Calculated properties

Calculations on MnCoB$_2$ (Pmn2$_1$) (+0.5% uniaxial strain along [100]) with PBEsol yield an average volume per atom of 7.8 Å³/atom.

Calculations on Pr$_2$RuFeSi$_2$ (P$\bar{4}$m2) with PET-OMat-S (machine-learned potential) yield an average volume per atom of 20.3 Å³/atom.

Calculations on La2NiSiS6 (P4/mmm) with WC yield an average volume per atom of 19.0 Å³/atom.

Calculations on orthorhombic BaTiO$_3$ (-1.5% uniaxial strain along [010]) with PET-OMat-S (machine-learned potential) yield an average volume per atom of 13.4 Å³/atom. When unstrained BaTiO3 (Amm2) is measured, the volume is 12.87 Å³/atom (diffraction).

With r2SCAN, we obtain for Ta$_5$Pt$_3$Si$_8$ (Pm) an average volume per atom of 15.1 Å³/atom.

Calculations on 2H-WTe$_2$ with rev-vdW-DF2 yield an average volume per atom of 25.5 Å³/atom.

Calculations on TlGaPAs (P222$_1$) with MACE-MPA-0 (machine-learned potential) yield an average volume per atom of 25.7 Å³/atom.

With PBE, we obtain for ZnBi2O6 (Pmn21) (+1.2% uniaxial strain along [010]) an average volume per atom of 14.1 Å³/atom.

With CHGNet 0.3.0 (machine-learned potential), we obtain for cubic perovskite SrSnO$_3$ an average volume per atom of 13.9 Å³/atom. Measurements on SrSnO3 (Pnma) find a volume of 13.13 Å³/atom (diffraction).

With PBE+D3(BJ), we obtain for NbWV2S8 (P-6m2) (spins alternating (0001) planes) an average volume per atom of 17.3 Å³/atom.

With PBEsol, we obtain for KMgYN2 (P-4m2) (at 3 GPa) an average volume per atom of 19.8 Å³/atom.

Calculations on TaNbO$_5$ (I4mm) with PBEsol yield an average volume per atom of 18.7 Å³/atom.

With RPBE, we obtain for L12 Fe$_3$Pt (at 12 GPa) an average volume per atom of 12.7 Å³/atom. When Fe3Pt (Pm-3m) at ambient pressure is measured, the volume is 12.97 Å³/atom (diffraction).

With r2SCAN, we obtain for Cu (Fm-3m) an average volume per atom of 11.5 Å³/atom. As measured, Cu (Fm-3m) has a volume of 11.81 Å³/atom (diffraction).

With SevenNet-0 (machine-learned potential), we obtain for spinel CuCr$_2$S$_4$ (at 1.5 GPa) an average volume per atom of 16.8 Å³/atom. When CuCr2S4 (Fd-3m) at ambient pressure is measured, the volume is 16.88 Å³/atom (diffraction).

With PBE, we obtain for KCuCl2 (P4/mmm) an average volume per atom of 24.5 Å³/atom.

With PBEsol, we obtain for YInN$_2$ (P4/mmm) (+1% biaxial strain in the (001) plane) an average volume per atom of 13.7 Å³/atom.

Calculations on In2SeS (Pm) (Pm order with 61% unlike pairs) with PET-MAD-S 1.6+D3(BJ) (machine-learned potential) yield an average volume per atom of 27.8 Å³/atom.

With PBE, we obtain for Re$_{12}$Co$_{12}$Al$_5$ (I$\bar{4}$3m) an average volume per atom of 13.5 Å³/atom.

Calculations on PtBiSb (R3) (-1.5% biaxial strain in the (0001) plane) with PET-MAD-S 1.6 (machine-learned potential) yield an average volume per atom of 24.0 Å³/atom.

With optB88-vdW, we obtain for ZrNbN$_2$ (P$\bar{6}$m2) (-1% biaxial strain in the (0001) plane) an average volume per atom of 11.3 Å³/atom.

Calculations on Hf$_3$ZrO$_8$ (Cmmm) (at 5 GPa) with PBEsol yield an average volume per atom of 10.4 Å³/atom.

With MACE-MPA-0 (machine-learned potential), we obtain for La$_2$MnVO$_6$ (P4/mmm) an average volume per atom of 12.4 Å³/atom.

Calculations on Ru$_2$CoNiSi$_8$ (P4mm) (at 3 GPa) with PBE yield an average volume per atom of 13.8 Å³/atom.

Calculations on PtAg (P$\bar{6}$m2) (+1.5% uniaxial strain along [0001]) with PBEsol yield an average volume per atom of 15.8 Å³/atom.

Calculations on GeSi$_2$ (Cm) with PBE yield an average volume per atom of 21.5 Å³/atom.

With PET-OMat-S (machine-learned potential), we obtain for AgInSTe (I212121) an average volume per atom of 29.8 Å³/atom.

Calculations on TlPbI$_3$ (Pm$\bar{3}$m) with MACE-MPA-0+D3(BJ) (machine-learned potential) yield an average volume per atom of 47.7 Å³/atom. Experiment gives TlPbI3 (Cmcm) a volume of 40.81 Å³/atom (diffraction).

Calculations on ZrTe$_2$ (P$\bar{3}$m1) (at 6 GPa) with PBE+D3(BJ) yield an average volume per atom of 25.2 Å³/atom.

Calculations on H2TeO4 (P212121) (-2.25% biaxial strain in the (001) plane) with r²SCAN+D3(BJ) yield an average volume per atom of 10.7 Å³/atom.

With PET-OMat-S (machine-learned potential), we obtain for NbCo$_2$ (Fd$\bar{3}$m) an average volume per atom of 12.6 Å³/atom. In the lab, it shows a volume of 12.95 Å³/atom (diffraction).

With SevenNet-0+D3(BJ) (machine-learned potential), we obtain for Ga$_2$TeSe (R3m) (at 4 GPa) an average volume per atom of 24.5 Å³/atom.